{"formula": "Sr₂SnO₄ (strontium orthostannate)", "sg": "Cmce", "xc": "r²SCAN", "volume [Å³/atom]": 14.9}
{"formula": "Ba₂FeUO₆", "sg": "Fm-3m", "xc": "r²SCAN", "volume [Å³/atom]": 14.7, "expt.": "volume = 14.61 Å³/atom (diffraction)"}
{"formula": "HfSiO₄ (hafnium silicate)", "sg": "I4₁/amd", "xc": "r²SCAN0", "volume [Å³/atom]": 10.6, "expt.": "volume = 10.73 Å³/atom (diffraction)"}
{"formula": "CrOs₃", "sg": "Pm-3m", "xc": "r²SCAN", "volume [Å³/atom]": 13.7}
{"formula": "InAlN₂", "sg": "Pmc2₁", "xc": "r²SCAN", "volume [Å³/atom]": 12.8}
{"formula": "Ga₂SiTe", "sg": "I-42d", "xc": "r²SCAN", "volume [Å³/atom]": 25.8}
{"formula": "Bi2CoFeO6", "sg": "P4mm", "xc": "HSE06", "volume [Å³/atom]": 13.2}
{"formula": "Li3Cr2(PO4)2F2", "sg": "P-1", "xc": "r²SCAN+U", "volume [Å³/atom]": 10.6}
{"formula": "orthorhombic MnCoSi", "sg": "Pnma", "xc": "r²SCAN", "volume [Å³/atom]": 12.0, "expt.": "volume = 12.27 Å³/atom (diffraction)"}
{"formula": "TaTe₄ (tantalum tetratelluride)", "sg": "P4/mcc", "xc": "r²SCAN+rVV10", "volume [Å³/atom]": 29.4, "expt.": "TaTe4 (P4cc): volume = 28.89 Å³/atom (diffraction)"}
{"formula": "C₁₄H₇O₃N₂Cl₂F", "sg": "P-1", "xc": "r²SCAN+D4", "volume [Å³/atom]": 11.4}
{"formula": "Cl", "sg": "Cmce", "xc": "rev-vdW-DF2", "volume [Å³/atom]": 25.8, "expt.": "volume = 27.53 Å³/atom (22 K, diffraction)"}
{"formula": "Li₄B₂O₅", "sg": "C2/c", "xc": "r²SCAN+rVV10", "volume [Å³/atom]": 8.7}
{"formula": "Sc₄BiS₂", "sg": "Cmcm", "xc": "r²SCAN", "volume [Å³/atom]": 20.9}
{"formula": "chalcopyrite BeSnAs₂", "xc": "r²SCAN", "volume [Å³/atom]": 22.2}
{"formula": "Li₂SnSe₃", "sg": "Cc", "xc": "r²SCAN", "volume [Å³/atom]": 25.8, "expt.": "volume = 25.08 Å³/atom (173 K, diffraction)"}